Computed values

Compound	Symmetry	System	Method	Remark	Work function Φ [eV]	experiment
Ti$_{2}$Co$_{2}$Cu	P4/mbm	(100) facet, 13.3 Å thick film	vdW-DF3-opt1	-	4.0	-
Sr2Ag	C2/m	(001) surface, 22.5 Å film	BEEF-vdW	-	2.7	-
NbIr	-	film, in (101) orientation,, thickness ≈ 9 Å	PBEsol	-	4.7	-
TaW	Fd-3m	(311) surface, 5.8 Å film	HSE06	-	4.0	-
cubic TaC	-	(001) facet, 11.1 Å thick film	r2SCAN+rVV10	-	3.7	work function 4.3 eV ((001) face, experiment quoted from Aizawa)
VTe$_{5}$	-	Br$_{\mathrm{Te}}$ (6-fold site) in a sheet, 1/30 substitution	HSEsol	doubtful: this k-mesh is coarse for a metal	4.5	-
Mg$_{5}$Bi	R32	(10-10) facet, 9.6 Å thick film	r2SCAN+D3(BJ)-ATM	-	3.5	-
SnAs	-	film, in (100) orientation,, thickness of about 8 Å, with substitution of the outermost Sn by Ga	LDA	-	4.8	-
CaZn$_{2}$GaAl	I-4m2	(100) facet, 4.1 Å thick film	HSE06	-	3.5	-
CoCu$_{2}$Al$_{4}$	-	film, in (100) orientation,, ≈12-Å-thick layer with the outermost Al substituted by In, indices in the ordered crystal's lattice basis	HSE06	-	3.9	-
Hf$_{2}$Pt$_{2}$AlSb	I-42d	(110) facet, 6.6 Å thick film	r2SCAN	-	4.2	-
TiVInC	P6$_{3}$mc	(11-20) facet, 7.6 Å thick film	N12	-	3.3	-
V$_{2}$CuGa	P2$_{1}$/m	(001) facet, 8.3 Å thick film	HISS	-	5.3	-
Mn$_{4}$CoAl$_{5}$	P4/mmm	(110) facet, 5.8 Å thick film	PBEsol	-	4.7	-
CrAl	-	film, in (110) orientation,, thickness ≈ 11 Å	WC	doubtful	4.2	-
ScIrAl$_{2}$	Cmcm	(001) facet, 10.5 Å thick film	r2SCAN+SOC	-	4.1	-
Ca$_{2}$NiCu	R3m	(11-20) facet, 8.1 Å thick film	r2SCAN	-	3.0	-
CaScNi2Al4	Amm2	(010) surface, 8.0 Å film	PBEsol	-	4.0	-
Ca$_{4}$ZrPd$_{5}$	-	film, in (110) orientation,, slab thickness ca. 10 Å, Miller indices {110} in the underlying cubic lattice, La substitution at the outermost Ca positions	SG4	-	2.8	-
SrRhZn	P4/nmm	(100) facet, 6.7 Å thick film	r2SCAN	-	3.2	-
WCr$_{2}$	-	film, in (001) orientation,, thickness ≈ 13 Å	LDA	-	4.1	-
Sc$_{2}$Ir$_{6}$B	Fm-3m	(111) facet, 13.8 Å thick film	PBEsol	-	5.2	-
NbW$_{4}$S$_{8}$Se$_{2}$	Cm	2D sheet, layer number N = 1	SG4	-	5.5	-
BaMg$_{2}$Au	Cmcm	(001) facet, 16.8 Å thick film	LDA	-	3.3	-
Hf$_{4}$C$_{2}$AsTe	P-6m2	(11-20) facet, 3.4 Å thick film	HSE06	-	4.2	-
CaLaPdAu	-	film, in (110) orientation,, thickness ≈ 10 Å	r2SCAN	-	2.7	-
LaZn4	Cmcm	(110) surface, 21.3 Å film	HSE06	-	3.5	-
VFeSb	P6$_{3}$/mmc	(11-20) facet, 8.7 Å thick film	r2SCAN	doubtful	4.3	-
Pt$_{4}$Pd$_{3}$	Immm	(010) facet, 9.8 Å thick film	r2SCAN	-	5.5	-
Y$_{6}$As$_{5}$Bi	C2/m	(010) facet, 6.2 Å thick film	r2SCAN	-	3.8	-
Ta2Rh2In	I4/mmm	(101) surface, 9.3 Å film	r2SCAN	-	4.1	-
Li2ZnSi	F-43m	(110) surface, 8.5 Å film	r2SCAN	-	3.0	-